Calculated properties

## intermetallic MoPd6Al (P4/mmm)
r2SCAN results
electrons per atom (filled shells, Mo 4d): 5.0
band centre from the Fermi level (filled shells, Mo 4d): -3.00 eV
electrons per atom (filled shells, Pd 4d): 9.3
band centre from the Fermi level (filled shells, Pd 4d): -3.36 eV
electrons per atom (filled shells, Al 3p): 1.9
band centre from the Fermi level (filled shells, Al 3p): -4.20 eV

## scandium manganese tin germanide (ScMn6Sn4Ge2) (P6/mmm)
r2SCAN results
bulk modulus: 72 GPa

## intermetallic CrPtGa (Cm)
r2SCAN results
remark: metallic, and in good metals electrons carry most of the heat
bulk over shear modulus: 2.39
longitudinal sound speed: 4.40 km/s
transverse sound speed: 2.28 km/s
mean sound speed: 2.55 km/s
Debye temperature: 311 K
minimum lattice thermal conductivity: 0.83 W/(m K)

## intermetallic Sc2MnZn (P4/mmm)
r2SCAN results
log moment slope with log volume: 0.57
hydrostatic bulk modulus: 69.7 GPa

## titanium tantalum aluminum nitride (Ti3TaAl2N2) (P3m1)
r2SCAN results
nearest neighbours (Ti–N): 2.07 Å
nearest neighbours (Ta–N): 2.17 Å
nearest neighbours (Ti–Al): 2.81 Å

## Ac(OH)2Cl (P21/m)
r2SCAN results
nearest neighbours (O–H): 0.97 Å
nearest neighbours (Ac–O): 2.54 Å
nearest neighbours (H–Cl): 2.69 Å

## calcium mercury fluoride (CaHgF5) (C2/c)
r2SCAN results
nearest neighbours (Hg–F): 2.03 Å
nearest neighbours (Ca–F): 2.24 Å

## YBiO2Br2 (P4mm)
r²SCAN shifted to the HSE06 gap + spin-orbit coupling results
onset of direct absorption at 1 per μm: 3.43 eV
calculated onset above band gap: 0.44 eV
onset of direct absorption at 10 per μm: 3.92 eV
direct absorption at 589 nm: 0.00 per μm
efficiency of an ideal solar cell 0.5 μm thick by direct absorption: 1.4 %

## TlSbP2Se6 (P21)
HSE06 results
calculated least direct gap: 2.12 eV
calculated band gap with spin-orbit coupling: 1.98 eV
calculated least direct gap with spin-orbit coupling: 2.02 eV
experimental value: band gap 1.68 eV (powder, diffuse reflectance)

## rubidium manganese sulfide (Rb4MnS4) (P42/nmc)
r²SCAN+rVV10 results
log moment slope with log volume: 0.22
hydrostatic bulk modulus: 22.7 GPa

## intermetallic SrCa2LaRu (P4/mmm)
r2SCAN results
net moment: 0.14 μB per atom

## Ba2SrPoO6 (R-3)
r2SCAN results
mean Bader charge (Ba): 1.60 e
mean Bader charge (Sr): 1.60 e
mean Bader charge (Po): 2.99 e
mean Bader charge (O): -1.30 e

## intermetallic ScAl3 (R-3m)
r2SCAN results
bulk modulus: 91 GPa
experimental value: ScAl3 (L1_2, Pm-3m): bulk modulus 99 GPa (298 K)

## lithium iridium oxide (Li8IrO6) (R-3)
r2SCAN results
electron mass (in the ab plane): 7.1 m_e
electron mass (along c): 2.6 m_e

## iridium germanide (Ir4Ge5) (P21/m), recoil-free γ-ray resonance absorption by iridium-193
r2SCAN results
mean isomer shift against Ir metal: -0.66 mm/s

## CuRhTe4 (P2/m)
r²SCAN+rVV10 results
remark: metallic, and in good metals electrons carry most of the heat
bulk over shear modulus: 1.46
longitudinal sound speed: 3.26 km/s
transverse sound speed: 1.95 km/s
mean sound speed: 2.16 km/s
Debye temperature: 220 K
minimum lattice thermal conductivity: 0.47 W/(m K)

## rubidium calcium niobium sulfide (RbCaNbS4) (P21/m)
r²SCAN+rVV10 results
hole mass (along b): 0.60 m_e
hole mass (at 3° from a): 5.1 m_e
hole mass (at 3° from the normal to the ab plane): 12 m_e

## cubic double perovskite BaBiO3
r2SCAN results
wavelength (dip in reflectance): 560 nm
reflectance (dip in reflectance): 6 %

## RbKHgBr4 (P21/m)
r²SCAN+rVV10 results
hole mass (along b): 0.42 m_e
hole mass (along [10−1]): 24 m_e
hole mass (at 12° from [101]): 37 m_e

## intermetallic Ca2Ga3Sn (Cm)
r2SCAN results
resistivity times mean free path along worst axis: 26.2 ×10⁻¹⁶ Ω m²

## potassium beryllium gallium chloride (KBe2GaCl6) (C2/c)
r²SCAN+rVV10 results
electrons per atom (filled shells, K 3p): 6.0
band centre from the valence band top (filled shells, K 3p): -11.51 eV
electrons per atom (filled shells, Ga 4s): 1.9
band centre from the valence band top (filled shells, Ga 4s): -2.15 eV
electrons per atom (filled shells, Ga 4p): 0.7
electrons per atom (filled shells, Cl 3p): 5.4

## Rb2CrTe3O12 (R-3m)
HSE06 results
calculated band gap: 2.31 eV

## Pd6BP (R-3)
r2SCAN results
permittivity at 633 nm (ε1): -2.1
permittivity at 633 nm (ε2): 16

## intermetallic YZrGa (P4/nmm)
r2SCAN results
wavelength (dip in reflectance): 440 nm
reflectance (dip in reflectance): 45 %